Benchmark for LiPt (P-6m2)

Lattice constant a
- measured: 2.728 Å (diffraction)
- calculated, DFT (PBE): 2.756 Å
- calculated, DFT (PBEsol): 2.718 Å

Volume
- measured: 13.62 Å³/atom (diffraction)
- calculated, r²SCAN+D4: 13.46 Å³/atom
- calculated, DFT (PBE): 13.94 Å³/atom
- calculated, WC: 13.58 Å³/atom
- calculated, MACE-MPA-0 (machine-learned potential): 14.36 Å³/atom
- calculated, DFT (r2SCAN): 13.6 Å³/atom
- calculated, DFT (PBEsol): 13.46 Å³/atom
- calculated, r²SCAN+rVV10: 13.44 Å³/atom
- calculated, CHGNet 0.3.0 (machine-learned potential): 14.09 Å³/atom
- calculated, PET-OMat-S (machine-learned potential): 13.89 Å³/atom
- calculated, BLYP: 14.61 Å³/atom
- calculated, DFT (LDA): 13.08 Å³/atom
- calculated, PET-OMAD-S (machine-learned potential): 13.43 Å³/atom
- calculated, PET-MAD-S 1.6 (machine-learned potential): 13.71 Å³/atom

Lattice constant c
- measured: 4.226 Å (diffraction)
- calculated, DFT (PBEsol): 4.194 Å
- calculated, DFT (PBE): 4.239 Å